DFT results

formula, symmetry, case, functional, remark, result, measured
rock-salt TiN, Fm-3m, -, revPBE, -, average DOS within approximately ±0.4 eV of the Fermi level 0.406 states/eV per atom, -
B2 OsAl, -, -, rSCAN, -, average DOS within approximately ±0.4 eV of the Fermi level 0.641 states/eV per atom, -
bcc columbium, -, -, LAK, -, average DOS within approximately ±0.4 eV of the Fermi level 1.284 states/eV per atom, -
L12 LaPd3, Pm-3m, -, LDA (VWN), -, average DOS within approximately ±0.4 eV of the Fermi level 0.313 states/eV per atom, -
Ag3Pb, "Pm-3m, no. 221", -, PBE, "doubtful: the k-mesh, or the interpolation on it, may be too coarse", average DOS within approximately ±0.4 eV of the Fermi level 0.313 states/eV per atom, -
fcc calcium metal, -, -, PBEsol, "doubtful: the average over energy may be far from the value at the Fermi level itself, and can even change the other way", average DOS within approximately ±0.4 eV of the Fermi level 1.169 states/eV per atom, -
metallic silver (Ag), "Fm-3m, no. 225", -, r2SCAN, -, average DOS within approximately ±0.4 eV of the Fermi level 0.264 states/eV per atom, -
ordered Ta0.5Nb0.5, "Pm-3m, no. 221", -, PBE, -, average DOS within approximately ±0.4 eV of the Fermi level 1.374 states/eV per atom; VRH shear modulus G 49.55 GPa; modulus of elasticity (Hill average) 136.3 GPa; maximum zone-centre phonon frequency ω_max of the modelled cell 190.8 1/cm; νH 0.376; aggregate compressional wave velocity VP 4.465 km s⁻¹, -
YCu, "Pm-3m, no. 221", -, PBEsol, -, average DOS within approximately ±0.4 eV of the Fermi level 0.709 states/eV per atom; VRH shear modulus G 38.25 GPa; modulus of elasticity (Hill average) 98.59 GPa; elastic tensor component C11 124.8 GPa; elastic tensor component C12 54.29 GPa; elastic tensor component C44 40.39 GPa, "C11 = 113.4 GPa (300 K, experiment quoted from Morris et al. 2004), C12 = 47.7 GPa, C44 = 32.3 GPa (300 K, experiment quoted from Morris et al. 2004)"
ordered Ta0.5Nb0.5N, "P-6m2, no. 187", superlattice period 1 + 1, PBEsol, -, average DOS within approximately ±0.4 eV of the Fermi level 0.098 states/eV per atom; VRH shear modulus G 242.2 GPa; modulus of elasticity (Hill average) 590.6 GPa; elastic tensor component C11 637.6 GPa; elastic tensor component C12 219.5 GPa; elastic tensor component C13 153.6 GPa, -
diamond-cubic Ge, Fd-3m, -, GFN1-xTB (tight binding), -, average DOS within approximately ±0.4 eV of the Fermi level 0.060 states/eV per atom, -
ordered Mg0.875Zn0.125, "P-6m2, no. 187", -, r2SCAN, -, average DOS within approximately ±0.4 eV of the Fermi level 0.336 states/eV per atom; ΔH_mix from the P63/mmc end members Zn and Mg 3.386 meV/atom, -